First-principles data

| crystal | space group | case | theory | result | expt. |
|---|---|---|---|---|---|
| ScInN2 | P2/m | - | PET-OMAD-S (machine-learned potential) | Voigt–Reuss–Hill shear modulus 105.2 GPa; Young's modulus (Voigt–Reuss–Hill average) 264.0 GPa; Poisson's ratio (Voigt–Reuss–Hill average) 0.255; aggregate compressional wave velocity VP 6.977 km/s; polycrystalline transverse sound velocity 4.002 km/s; elastic Debye temperature θD 580.2 K | - |
| RbAu | P-6m2 | - | r2SCAN | cell volume per atom 41.7 A^3/atom | RbAu (Pm-3m): volume 34.64 Å³/atom (diffraction) |
| CaIr2O6 | P-31m | - | r2SCAN | magnetization M 0.44 Bohr magnetons per atom | - |
| CaScS2 | P4/mmm | - | PBEsol | elastic Debye temperature θD 515.0 K | - |
| InAl3P4 | Amm2 | 3 GPa | PET-MAD-S 1.6+D3(BJ) (machine-learned potential) | cell volume per atom 20.7 A^3/atom | - |
| Hf4ZrRh | P4/mmm | - | PBEsol | calculated bandgap 0.00 eV | - |
| Ni2CuAl | Pmmm | - | HSE06 | enthalpy of formation -0.36 eV/atom | Ni2CuAl (alloy, Pm-3m): formation enthalpy -155.6 kJ/mol (high-temperature direct reaction calorimetry) |
| YAu2Si2 | I4/mmm | in the YCu2Si2 lattice | HSE06 | electronic DOS in a window of about ±0.2 eV centered on the Fermi energy 0.153 states/eV per atom | - |